| crystal | space group | system | method | result | expt. |
|---|---|---|---|---|---|
| trigonal WSeS | P-3m1, #164 | - | HSE06 | theoretical Eg (direct) 2.10 eV | WSeS (alloy, P63/mmc): optical gap = 1.77 eV (1 layer, micro-photoluminescence peak) |
| monoclinic Co3NiGe4 | Pm, #6 | - | r²SCAN | bulk elastic modulus 153 GPa | - |
| VBe2C2 | P-3m1 | - | r²SCAN | cell volume per atom 7.6 Å³/atom | - |
| monoclinic Fe2GeAs | P2_1/c, #14 | (110) facet | r²SCAN | workfunction 4.76 eV | - |
| rhombohedral Na2Ti3Cl8 | R-3m, #166 | - | r2SCAN+U | modulus of rigidity (G) 10 GPa; modulus of elasticity 26 GPa | - |
| tetragonal BaIn2Al2 | I4/mmm, #139 | face: (0 0 1) | r2SCAN+rVV10 | {001} Wulff area fraction 0.0 % | - |
| monoclinic MnAl2 | C2/c, #15 | - | r²SCAN | transport spin polarization (negative if minority spins dominate) 0.00 %; minimum plasma frequency over all directions 2.28 eV; largest principal value of the plasma frequency tensor 3.62 eV; ρλ product 23.0 10⁻¹⁶ Ω m²; resistivity–mean free path product along the most favorable axis 16.5 10⁻¹⁶ Ω m²; ρλ along the worst axis 34.0 10⁻¹⁶ Ω m² | - |
| Dy2Ru2GaSi3 | P21/m | - | r²SCAN | cell volume per atom 18.0 Å³/atom | - |
| tetragonal Ta3W4C3 | I4/mmm, #139 | - | r²SCAN | modulus of rigidity (G) 184 GPa; modulus of elasticity 465 GPa | - |
| orthorhombic SrZnTe2 | Pnma, #62 | (101) facet | r2SCAN+rVV10 | surface energy σ 0.41 J m-2 | - |
| rhombohedral Ba2Be2O3Te | R32, #155 | - | the study of doping limits (r2SCAN, against HSE06's band edges) | E_pin(p-type) − E_VBM 0.21 eV | - |
| monoclinic NaPtAsSeS | P2_1, #4 | - | r²SCAN | absolute CBM offset between spin channels 0.00 eV; energy separation to the next conduction band at the CBM 1.06 eV; smallest separation ΔE_min to the next band for near-edge hole states 0.00 eV; hole effective mass in the lightest direction 0.73 m_0; highest hole effective mass in any crystal direction 5.41 m_0; energy separation between the VBM and the opposite-spin valence band edge 0.00 eV | - |